First-principles data

DFT-LDA run on trigonal In2MgPd3 (P-3m1) finished: density of states within about 0.4 eV of the Fermi level = 0.348 states/eV per atom, energy of mixing from PdIn and PdMg in the Pm-3m structure = -51.07 meV/atom
PET-OMat-S (machine-learned potential) run on Cd3SSeTe (P3m1) finished: formation energy = -0.4 eV/atom
GGA-PBEsol run on MgScZn4 (Pmmm) finished: density of states within about 0.2 eV of the Fermi level = 0.448 states/eV per atom, shear modulus (Hill average) = 43.22 GPa, Young's modulus (Hill average) = 108.8 GPa, Poisson's ratio (Hill average) = 0.259, longitudinal speed of sound in a polycrystal = 4.888 km/s, transverse speed of sound in a polycrystal = 2.788 km/s
PBEsol on HSE06 bands + spin-orbit coupling run on rhombohedral ordered MgSe0.5Te0.5 (R3m) finished: electron mobility at 300 K (mean over directions) = 322.9 cm²/(V s), electron mobility at 300 K (in the basal plane) = 315.0 cm²/(V s), electron mobility at 300 K (along c) = 338.8 cm²/(V s), hole mobility at 300 K (mean over directions) = 36.44 cm²/(V s), hole mobility at 300 K (in the basal plane) = 53.50 cm²/(V s), hole mobility at 300 K (along c) = 2.307 cm²/(V s)
GGA-PBEsol run on monoclinic CCa2GeOs2Si (Cm) finished: density of states within about 0.4 eV of the Fermi level = 0.360 states/eV per atom, shear modulus (Hill average) = 60.08 GPa, Young's modulus (Hill average) = 151.1 GPa, highest zone-centre vibration of the computed cell = 940.0 cm⁻¹, energy of mixing from Ca2Os2Ge2C and Ca2Os2Si2C in the C2/m structure = -1.702 meV/atom, Poisson's ratio (Hill average) = 0.257
PET-OMat-S (machine-learned potential) run on tetragonal CHf2InTa (P4/mmm) finished: lowest optical phonon at the zone centre (negative if imaginary) = 86.30 cm⁻¹
r2SCAN+SOC run on NaYO2 (P63/mmc), +1% uniaxial strain along [11-20] finished: volume = 14 Å³/atom; vs observed: unstrained NaYO2 (C2/c): volume = 13.62 Å³/atom (diffraction)
M06-SX run on cubic B3InN4 (P-43m), at 12 gigapascals finished: calculated smallest direct gap = 5.103 eV
r2SCAN meta-GGA run on rhombohedral Bi2O8Sr3 (R-3m) finished: mean electron effective mass = 0.33 m_e
HSE06 hybrid DFT run on AgAlS2 (P-4m2), at 1.5 GPa finished: volume = 21 Å³/atom; vs observed: AgAlS2 (P3m1) at ambient pressure: volume = 18.14 Å³/atom (diffraction)
GGA-PBEsol run on rock-salt MgSe (Fm-3m), uniaxial [111] strain of -3%, laterally clamped finished: calculated band gap = 1.6 eV; vs observed: unstrained MgSe (zinc blende, F-43m): band gap = 4.05 eV (300 K)
PET-OMAD-S (machine-learned potential) run on rhombohedral Cd3S3TeZn (R3m) finished: volume = 25 Å³/atom
PET-OMat-S+D3(BJ) (machine-learned potential) run on rhombohedral As2BaMg2O8 (R-3) finished: elastic constant C44 = 43.44 GPa, Poisson's ratio (Hill average) = 0.228, longitudinal speed of sound in a polycrystal = 5.327 km/s, transverse speed of sound in a polycrystal = 3.162 km/s, elastic Debye temperature = 441.9 K
GGA-PBEsol run on trigonal BrCs3F2 (P-3m1), biaxial ε_∥ = -4.5%, (10-10) plane finished: energy relative to the unstrained cell = 11.73 meV/atom, mean in-plane stress, positive in tension = -1.348 GPa
GGA-PBEsol run on tetragonal Ru2VZn (P4/mmm), at 12 gigapascals finished: density of states within about 0.2 eV of the Fermi level = 0.642 states/eV per atom, mean Fermi velocity = 3.653 10⁵ m/s
HSE06 hybrid DFT run on K2CdSnCl6 (R-3) finished: calculated band gap = 3.2 eV
AM05 run on wurtzite MgTe (P6_3mc), [11-20]–[0001] shear strain: +3% finished: calculated band gap = 2.4 eV; vs observed: unstrained MgTe (β, wurtzite, P63mc): band gap = 3.49 eV (direct)
r2SCAN meta-GGA run on cubic IrNb3 (Pm-3n) finished: bulk modulus = 235 GPa
PET-OMAD-S (machine-learned potential) run on monoclinic Pt2Si2Zn (C2/m) finished: shear modulus (Hill average) = 60.57 GPa, Young's modulus (Hill average) = 160.6 GPa, Poisson's ratio (Hill average) = 0.326, longitudinal speed of sound in a polycrystal = 4.678 km/s, transverse speed of sound in a polycrystal = 2.378 km/s, elastic Debye temperature = 315.8 K
r2SCAN meta-GGA run on tetragonal Ru3Zr5 (P4/mmm), -2.25% uniaxial deformation along [110] finished: mean transverse strain = 0.828 %
GGA-PBEsol run on rhombohedral CdHfN2 (R-3m), biaxial ε_∥ = +1.6%, (0001) plane (remark: without LO-TO splitting) finished: highest zone-center phonon frequency = 579 cm-1
r2SCAN meta-GGA run on WS (I41md), on the lattice of NbS finished: lowest optical phonon at the zone centre (negative if imaginary) = -34.42 cm⁻¹
GAM run on CuZnSn2Sb4 (I-4), at 4.5 GPa finished: volume = 30 Å³/atom
BEEF-vdW run on In2Ge2Ga2Te3Se3 (Amm2) finished: volume = 28 Å³/atom